DFT results

We ran r²SCAN+D4 on hydrogen chloride (HCl) (R-3c, #167) and found that its magnetic moment per atom is 0.0 μB per atom.
We ran r2SCAN on Li$_{2}$NiSi (F-43m, #216) and found that its 300 K resistivity of 8-nm-wide square nanowires calculated with the r²SCAN functional is 16.9 micro-ohm cm.
When CsNbMoO$_{6}$ (Ima2, #46) is calculated with r2SCAN, the volume is 16 Å3/atom.
We ran PBEsol on La6InGa (P4/mmm) and found that its ω$_{ln}$ is 7.0 meV, its London magnetic penetration depth of the defect-free crystal is 85 nm, its intrinsic coherence length ξ$_{0}$ is 11 nm, its spread of SC gap Δ(k) over the FS is 20 % and its λ⟨ω²⟩ is 110 meV².
We ran PBEsol with the coupling to phonons on Ti2Be (I4/mcm) and found that its γ is 4.85 mJ/(mol K²).
When ZrCoSn (P-62m) is calculated with r2SCAN, the largest site-resolved magnetic moment is 1.33 μ_B, the magnetization is 0.00 T, the absolute value of the spin polarization at E$_{F}$ is 0.0 % and the energy gain of the FM state over the most stable alternative spin configuration is -90 meV per magnetic atom.
In the lab, ZnSb2O6 (P42/mnm) shows a band gap of 3.35 eV (powder, UV-vis diffuse reflectance). We ran r2SCAN on zinc antimonate (ZnSb$_{2}$O$_{6}$) (P4$_{2}$/mnm, #136) and found that its calculated E$_{g}$ is 1.6 eV.
We ran Boltzmann equation in r²SCAN on TiNiSi (F-43m, #216) (temperature: 300) and found that its mean phonon thermal conductivity at 300 K calculated with the r2SCAN functional is 38.1 W/(m·K).
Experimentally, PbTe (Fm-3m) has a thermal conductivity of 0.022 W/(cm K), or 2.2 W/(m K) (300 K). When rock-salt lead(II) telluride (Fm-3m, #225) (temperature: 300) is calculated with Boltzmann equation in PET-OMAD, on a structure that the potential relaxed and DFT didn't, the mean phonon thermal conductivity κ$_{ph}$ at 300 K from the Peierls-Boltzmann equation with a learned interatomic potential is 2.57 W/(m·K), the lattice thermal conductivity along the most conductive direction at 300 K from the Boltzmann transport equation with a machine-learned potential is 2.57 W/(m·K), the lowest directional lattice thermal conductivity at 300 K from the Boltzmann transport equation with a machine-learning interatomic potential is 2.57 W/(m·K), the κ$_{L}$ anisotropy (max/min) at 300 K from the phonon BTE with an ML potential is 1.00, the directionally averaged lattice thermal conductivity κ$_{L}$ of the isotopically pure crystal at 300 K from the phonon BTE with an ML potential is 2.57 W/(m·K) and the average fractional linewidth Γ/ω at T = 300 K from the phonon BTE with an ML potential is 5.4 %.
We ran r²SCAN+rVV10 with independent particles and HSE06's gap, at long wavelengths on Li$_{2}$BeO$_{2}$ (P-3m1, #164) (gap: HSE06, wavelength: 589, thickness: 500) and found that its independent-particle refractive index in the long-wavelength limit is 1.74 and its zero-frequency birefringence at the independent-particle level is 0.027.
We ran r2SCAN on Zr2HgN (P63/mmc) and found that its heat of formation is -1.1 eV per atom.
We ran HSE06 on PbIn$_{2}$Te$_{4}$ (R-3m, #166) and found that its calculated E$_{g}$ is 0.0 eV.